[LDA] SnHg₂Zn₃Se₆ (space group C2): calculated energy band gap = 0.00 eV
[evGW@r2SCAN] In₂Ga₄SeS₅ (space group Cm): calculated energy band gap = 2.51 eV
[WC] TaAs2 (space group C2/m): calculated energy band gap = 0.00 eV
[HSE06] HgZnSeTe (space group Pmn2₁), +1% [100] uniaxial strain: calculated energy band gap = 0.56 eV
[HSE06] Cs₃SO₄H (space group P4̄3m): calculated energy band gap = 3.87 eV
[MS-B86bl] Ga2Al2N3Sb (space group R3m): calculated energy band gap = 0.00 eV
[SOGGA] Hf₆C (space group P3̄1m): calculated energy band gap = 0.00 eV
[BLYP+D3] CaH2 (space group Fm-3m), -1% biaxial strain in the (001) plane: calculated energy band gap = 0.32 eV
[HSE06+D3] C₆H₄N₂O₄ (space group P2₁/c): calculated energy band gap = 3.61 eV
[PBEsol] Y4CGe2 (space group I4/mmm): calculated energy band gap = 0.00 eV
[DD-r2SCANH] rutile MgF₂, +1% biaxial strain parallel to (110): calculated energy band gap = 13.53 eV [measured: unstrained MgF2 (P42/mnm): band gap = 12.2 eV]
[HSE06] CaMn2O5 (space group Pmmn), +1% uniaxial strain along [001]: calculated energy band gap = 1.64 eV
[HSE12s] Hf₂Sn₃S₄Se₆ (space group P3m1): calculated energy band gap = 1.13 eV
[MGGAC] Ni₂TeSe₃ (space group C2/m): calculated energy band gap = 0.00 eV
[PBEsol] WRhCoCu (space group F4̄3m): calculated energy band gap = 0.00 eV
[r2SCAN] Mn3Si (space group Pm-3m): calculated energy band gap = 0.00 eV [measured: Mn3Si (Fm-3m): band gap = 0 eV (metallic, no gap)]
[CAM-B3LYP] C₂₀H₁₃Br₂Sb (space group P1̄): calculated energy band gap = 6.56 eV
[HSE06] Sn₂CdO₂I₂ (space group C2/m), lattice fixed to that of Pb₂CdO₂I₂: calculated energy band gap = 2.32 eV
[LDA] CaWS₄ (space group I4₁/a): calculated energy band gap = 0.83 eV
[PBEsol] cubic perovskite SrNbO₃, under 15 GPa pressure: calculated energy band gap = 0.00 eV
[HSE06] Fe₇Al (space group I4/mmm), +2.4% biaxial strain parallel to (001): calculated energy band gap = 0.00 eV
[HSE06] Mg₂Cd₂ZnSe₅ (space group Imm2), lattice fixed to that of Mg₂Cd₂ZnS₅: calculated energy band gap = 2.88 eV
[PBEsol+D3(BJ)] AgZnSbO₄ (space group I4̄): calculated energy band gap = 0.43 eV
[PBEsol] CaMg₅As₄ (space group P3̄m1), (0001) plane strained biaxially by +2%, remaining dimensions unchanged: calculated energy band gap = 0.80 eV
[r2SCANh] EuAgTeF (space group P4/nmm), +3% [110] uniaxial strain: calculated energy band gap = 1.35 eV
[LDA] CoMn (space group P3̄m1): calculated energy band gap = 0.00 eV
[revTPSS] MnSeO₄ (space group Cmcm), (001) plane strained biaxially by -2.25%, remaining dimensions unchanged: calculated energy band gap = 0.58 eV
[B3LYP] scheelite-type LuVO₄, sheared by +2.25% between the [001] and [100] axes: calculated energy band gap = 4.38 eV [measured: unstrained LuVO4 (I41/amd): band gap = 3.79 eV (normal-incidence reflectance maximum)]
[PBEsol] NaMnVF₆ (space group P312) (remark: doubtful: the gap is so narrow that the bands may be crossed or inverted): calculated energy band gap = 0.03 eV
[SCAN] Be2SnGeBi4 (space group I-4): calculated energy band gap = 0.00 eV
[MN15] ZnHg₃S₄ (space group R3m): calculated energy band gap = 2.16 eV
[r2SCAN] Hg₆S₂SeTe₃ (space group Pmmm): calculated energy band gap = 0.00 eV